Zr2CN (Pm, monoclinic) / PBEsol / formation energy per atom: -1.3 eV atom⁻¹
Ca2NI (R-3m) / PBEsol / volume per atom: 22 Å^3/atom
WNbS3Te (P-6m2) / PBE+D3(BJ) / calculated electronic band gap: 0.0 eV
Sb2Te3, 2D sheet / LDA (remark: without LO-TO splitting) / top zone-centre optical mode: 183 cm^-1
Ba3VO5 (I4/mcm, tetragonal) / SevenNet-l3i5 (machine-learned potential) / volume per atom: 18 Å^3/atom
Nb5C2N3 (R-3m, rhombohedral), +3% biaxial strain in the (10-10) plane / PBE / c: 39.99 Å / ρ: 7.685 g/cm^3 / mean nearest-neighbour (NN) spacing: 2.208 Å / minimum distance from C to its nearest neighbors: 2.179 Å / distance from carbon to the furthest atom in its first coordination sphere: 2.217 Å / strain along the (10-10) plane normal: -2.091 %
ordered In0.5Ga0.25Al0.25Sb (Pmm2, orthorhombic) / PBE (remark: doubtful) / modulus of rigidity (Hill average): 19.64 GPa / Young's modulus E in the Hill approximation: 50.87 GPa / isotropic Poisson ratio (VRH): 0.295 / empirically estimated Vickers hardness: 2.965 GPa / vL (polycrystal): 3.648 km/s / transverse elastic wave velocity in the polycrystal: 1.966 km/s
Ba3SnS5 (I4/mcm, tetragonal), +1% biaxial strain in the (001) plane / HSE06@PBE / calculated direct band gap: 2.708 eV
CsKCdSe2 (P-4m2, tetragonal) / r2SCAN / bulk elastic modulus: 26 GPa
rock-salt CdTe (Fm-3m, cubic) / PBE / volume per atom: 29 Å^3/atom; vs observed: CdTe (F-43m): volume 34.01 Å³/atom (diffraction)
TaNb2N3 (Pmn2_1, orthorhombic), +1.6% biaxial strain in the (001) plane / r2SCAN / volume per atom: 11 Å^3/atom
MgAg2Au (Fm-3m, cubic) / PBE / formation energy per atom: -0.2 eV atom⁻¹
α-quartz GeO2 (P3_221, trigonal) / r2SCAN / energy difference ΔE with respect to the Fd-3m phase: -151.3 meV atom⁻¹
Lu5Cr19C6 (Cmmm, orthorhombic) / PBE / formation energy per atom: 0.1 eV atom⁻¹
H2Hg2SiO5 (Imm2, orthorhombic) / PBEsol / volume per atom: 15 Å^3/atom
Ag6InSn (P4/mmm, tetragonal), +3% biaxial strain in the (001) plane / LDA / strain along the (001) plane normal: -4.769 %
simple cubic Bi (Pm-3m) / PBE / near-Fermi-level density of states (DOS, window half-width ≈ 0.2 eV): 0.577 states/eV per atom / average electron speed at the Fermi level: 16.39 10⁵ m/s
FeTeS (Pmn2_1, orthorhombic), +2.25% shear strain between [001] and [100] / PBE / total energy per atom referenced to zero strain: 1.830 meV atom⁻¹ / τ: 1.469 GPa
WV2MoO10 (P-4) / PET-OMat-S+D3(BJ) (machine-learned potential) / elastic tensor component C44: 29.19 GPa / isotropic Poisson ratio (VRH): -0.008 / vL (polycrystal): 3.780 km/s / transverse elastic wave velocity in the polycrystal: 2.683 km/s / Debye temperature from elastic constants: 362.4 K
VHf3N4 (R-3m, rhombohedral), at 1.5 GPa / r2SCAN / lattice parameter along the a axis: 3.154 Å / c: 30.22 Å / ρ: 12.29 g/cm^3 / mean nearest-neighbour (NN) spacing: 2.203 Å / average V-site bond length (6 nearest neighbors): 2.159 Å
Al3Ga2N3As2 (Cm) / PBEsol / formation energy per atom: -0.6 eV atom⁻¹
Fe3GaO (Pm-3m, cubic) / PBEsol / net spin moment: 1.1 μB per atom
ordered NbS1.5Se0.5 (P3m1, trigonal) / PBE+D3(BJ) / bulk elastic modulus: 55 GPa
rock-salt PbSe, +0.8% biaxial strain in the (001) plane / PW91 / directional harmonic mean hole mass ⟨1/mh*⟩⁻¹: 0.133 m₀ / total energy per atom referenced to zero strain: 1.471 meV atom⁻¹ / average in-plane stress (tensile positive): 0.994 GPa; vs observed: unstrained PbSe (Fm-3m): hole mass 0.34 m_e (weighted average)